MoSSe (P-6m2) was studied in r2SCAN+D3(BJ), where its volume equals 19.1 Å^3/atom.
Within PET-OMAD-S (machine-learned potential), Ti4V3N7 (C2/m) (+2% strain applied along the [100] axis) is found to have a volume of 9.0 Å^3/atom.
Within DFT-PBEsol, 2H-barium cobaltite (P63/mmc) ((0001) plane strained biaxially by +2%) is found to have a volume of 13.3 Å^3/atom. In the lab, unstrained BaCoO3 (P-6m2) shows a volume of 13.11 Å³/atom (diffraction).
Within PET-OMat-S (machine-learned potential), Be3CoO4 (I-42m) is found to have a volume of 8.2 Å^3/atom.